DFT (r2SCAN) predicts that Li2Cd3O4 (No. 12) has an elastic shear modulus of 40 GPa and a Young modulus of 105 GPa.

DFT (r2SCAN) gives Ti3SiN (No. 63) a density of 4.74 g/cm3, a signed distance to the hull of all other phases (positive above) of -38 meV atom⁻¹, a cohesion energy of 5.99 eV per atom and a DOS(EF) of 0.46 per eV per atom.

DFT (r2SCAN) gives L21 Co2TiSn a largest atom-resolved magnetic moment of 1.25 μB, a saturation magnetic polarisation Js of 0.42 T, an abs((N_↑ − N_↓)/(N_↑ + N_↓)) at EF of 100 % and an energy change from FM to the most stable non-FM ordering of 122 meV per magnetic atom. As measured, it has an ordered moment of 1.03 μB (for Co, Moment per Co) and a saturation moment per atom of 0.472 μB (Heusler, L2_1).

DFT (r2SCAN) predicts that Fe8Al (No. 148) (remark: 37% if the elements aren't told apart) has a dominant facet family's share of the equilibrium crystal shape (ECS) area of 20 %.

DFT (r2SCAN) predicts that Li2Sc3Pt3 (No. 193) has a magnetic moment of 0.00 μB per atom.

r2SCAN+rVV10 predicts that Hg2Cd (No. 139) has an elongation of the crystal's equilibrium form of 1.23, a particle flatness (Wulff model) of 1, a dominant facet family's share of the equilibrium crystal shape (ECS) area of 36 %, a Wulff-shape surface energy Σγ_hkl A_hkl/ΣA_hkl of 0.60 J/m², a formation energy at a particle size of 5 nm of 0.101 eV per atom and a particle sphericity from the Wulff construction of 0.95.

DFT (r2SCAN) predicts that the (001) surface of Li2AgF4 (C2/c) has an ionisation energy of 7.36 eV.

DFT (r2SCAN) predicts that Ca3ZnMnO6 (No. 167) has a density of 4.41 g/cm3, a signed distance to the hull of all other phases (positive above) of -1 meV atom⁻¹ and a cohesion energy of 5.22 eV per atom.

r2SCAN+rVV10 gives ordered Hg0.75Cd0.25S (No. 121) an E_f of -0.34 eV per atom.

r2SCANh gives Cd8Ga8P8OS7 (P1) a computed E_gap of 1.97 eV.

DFT (r2SCAN) predicts that the (130) surface plane of SrPdIn2 (No. 63) has a work function Φ of 3.53 eV.

DFT (r2SCAN) predicts that Co2CuSn (No. 139) has a bulk modulus B0 of 122 GPa.